Calculated properties

PW91 gives L10 NiFe ((001) in-plane biaxial strain of +1%, no out-of-plane cell relaxation) a mean density of states in a window of roughly ±0.2 eV centred on E_F of 0.650 states/eV per atom, an average electron speed at the Fermi level of 4.465 10⁵ m/s, a spin polarization near the Fermi level of -48.04 % and a highest spin magnetic moment among all atomic sites of 2.696 μ_B. In experiments on unstrained NiFe (alloy, Fm-3m), the ordered moment is 2.6 μB (for Fe, neutron diffuse scattering).

DFT (PBE) predicts that tetragonal ordered Rb0.6Na0.4Br in I4/mmm, tetragonal (6 GPa) has a m_h* (harmonic average over directions) of 1.523 m_0.

DFT (PBE) gives FeB-type titanium monosilicide in Pnma, orthorhombic a mean density of states in a window of roughly ±0.4 eV centred on E_F of 0.398 states/eV per atom.

DFT (PBE) predicts that hexagonal tantalum diselenide in P63/mmc, hexagonal has a mean density of states in a window of roughly ±0.2 eV centred on E_F of 0.812 states/eV per atom.

PET-MAD-S 1.6 (machine-learned potential) predicts that orthorhombic Si2CGe in Pmm2, orthorhombic (sheared by +2.25% between the [100] and [001] axes) has a total energy per atom referenced to zero strain of 2.688 meV atom⁻¹ and a shear stress of 2.387 GPa.

MACE-MPA-0+D3(BJ) (machine-learned potential) gives tetragonal KScSn2O6 in P4/mmm, tetragonal a V/N of 12.9 A^3/atom.

DFT-LDA gives SiC in P-6m2 (remark: doubtful: it includes the strain energy of another functional's geometry) a total energy with respect to the P3m1 structure of 1273 meV atom⁻¹.

PBE+U gives trigonal K2Cr2Al2O7 in P-3m1, trigonal a magnetic moment per atom of 0.00 μB/atom.

DFT-LDA predicts that trigonal GeReS2Se2 in P3m1, trigonal (remark: doubtful: it includes the strain energy of another functional's geometry) has a formation energy from the elements of -0.18 eV/atom.

HSE06@PBE predicts that tetragonal lutetium tantalate in P-4m2, tetragonal has a calculated band gap of 4.50 eV.

PET-OMAD-S+D3(BJ) (machine-learned potential) predicts that ZrO2 in Pbca has a V/N of 13.0 A^3/atom. Measurements on ZrO2 (P21/c) find a volume of 11.72 Å³/atom (diffraction).

DFT (PBE) gives orthorhombic Mn2NiZnAl4 in Pmmm, orthorhombic (under biaxial strain of -4.5% in the (001) plane) a lattice parameter along the a axis of 2.682 Å, a b lattice parameter of 5.360 Å, a cell length c of 7.294 Å, a ρ of 5.414 g/cm^3, an average distance from each atom to its closest neighbor of 2.605 Å and a min. Mn–1NN distance of 2.579 Å.

DFT (PBEsol) predicts that rhombohedral ordered AlAs0.2Sb0.8 in R3m, rhombohedral (under biaxial strain of -1% in the (0001) plane) has a calculated band gap of 0.43 eV.

PW91 predicts that tetragonal ordered Co3Ga0.5Al0.5 in P4/mmm, tetragonal (1.5 GPa) has a mean density of states in a window of roughly ±0.2 eV centred on E_F of 1.542 states/eV per atom, a spin polarization near the Fermi level of -79.52 % and a highest spin magnetic moment among all atomic sites of 1.362 μ_B.

GFN1-xTB (tight binding) predicts that titanium dioxide-B (uniaxial [010] strain of +1.5%) has a V/N of 10.6 A^3/atom. Measurements on unstrained TiO2 (P42/mnm) find a volume of 10.39 Å³/atom (300 K, diffraction).

AM05 gives trigonal Ga6Sb5As in P3m1, trigonal a calculated band gap of 0.00 eV.

vdW-DF-cx predicts that tetragonal Sr2SnTiO6 in P4/mmm, tetragonal (remark: doubtful: it includes the strain energy of another functional's geometry) has a formation energy from the elements of -3.01 eV/atom.

BLYP gives an atomically thin sheet of ordered W0.5Mo0.5S2 (remark: doubtful: it includes the strain energy of another functional's geometry) a formation energy from the elements of -0.82 eV/atom.

DFT (PBE) predicts that monoclinic PdAu3Sn2 in C2/m, monoclinic has a formation energy from the elements of -0.14 eV/atom.

DFT (PBEsol) gives cubic yttrium oxide in Ia-3, cubic (under biaxial strain of +2.4% in the (001) plane) a V/N of 15.0 A^3/atom. Experimentally, unstrained Y2O3 (Ia-3) has a volume of 14.90 Å³/atom (295 K, diffraction).

DFT (PBE) predicts that tetragonal PFeO3 in P4mm, tetragonal (5 GPa) has a V/N of 11.3 A^3/atom.

DFT (PBE) gives cubic Cr3ZnN in Pm-3m, cubic (remark: doubtful: a missing or small moment may come from starting with too little spin, or none) a V/N of 11.1 A^3/atom.

HSE06@PBE predicts that GaAl2InO6 in R3 (+2.25% shear strain between [1-100] and [0001]) has a calculated E_g (direct) of 5.110 eV.

PBE+U predicts that orthorhombic Ba2MgCr3O9 in Fmm2, orthorhombic has a V/N of 11.9 A^3/atom.